First-principles data

Calculations on Ge2 Pb1 Si1 in Pmm2 ((001) biaxial strain, ε = +0.75%) with PBEsol yield an atomic volume of 26.3 Å3/atom.
With EAM (force field), we obtain for Co2 Fe5 Ni5 in C2/m (remark: doubtful: it relaxed to a cell whose proportions differ from the given one's by over 8%) an atomic volume of 11.3 Å3/atom.
Calculations on Cs3 K1 O6 Rb2 in Imm2 ((001) biaxial strain, ε = +2.4%) with HSE06 yield an atomic volume of 25.3 Å3/atom.
With r2SCAN, we obtain for Se4 Sn1 Ti1 in P-42c an atomic volume of 30.1 Å3/atom.
With r2SCAN, we obtain for Bi3 La4 Te1 in Cmmm an atomic volume of 36.3 Å3/atom.
With r2SCAN, we obtain for cubic LaAlO3 in Pm-3m an atomic volume of 10.8 Å3/atom. Experimentally, it has a volume of 11.08 Å³/atom (diffraction).
With EAM (force field), we obtain for Pt3 Ti2 in Cmcm an atomic volume of 15.9 Å3/atom.
With r2SCAN+D3(BJ), we obtain for C14N2H6SeO in P1 an atomic volume of 10.4 Å3/atom.
Calculations on BaLaAlO4 in I4mm with r2SCAN yield an atomic volume of 13.6 Å3/atom.
With r2SCAN, we obtain for Hg5 Mg1 S2 Te4 in P3m1 ((0001) biaxial strain, ε = +2.4%) an atomic volume of 32.9 Å3/atom.
With PET-OMat-S (machine-learned potential), we obtain for Ba1 Co1 F6 in R-3m an atomic volume of 14.3 Å3/atom.
With r2SCAN, we obtain for H7 Sr1 Ta1 in P2_1/m an atomic volume of 9.9 Å3/atom.
Calculations on As3 B5 P1 Sb1 in R3m ((0001) biaxial strain, ε = +1%) with r2SCAN yield an atomic volume of 14.4 Å3/atom.
Calculations on SrCa5Pt3Li3 in Cm with CHGNet 0.3.0 (machine-learned potential) yield an atomic volume of 28.3 Å3/atom.
Calculations on CoCuP in F-43m with LDA yield an atomic volume of 11.7 Å3/atom.
Calculations on Al1 Ga4 In1 P6 in Pmm2 (+1% uniaxial strain parallel to [001]) with PBEsol yield an atomic volume of 21.0 Å3/atom.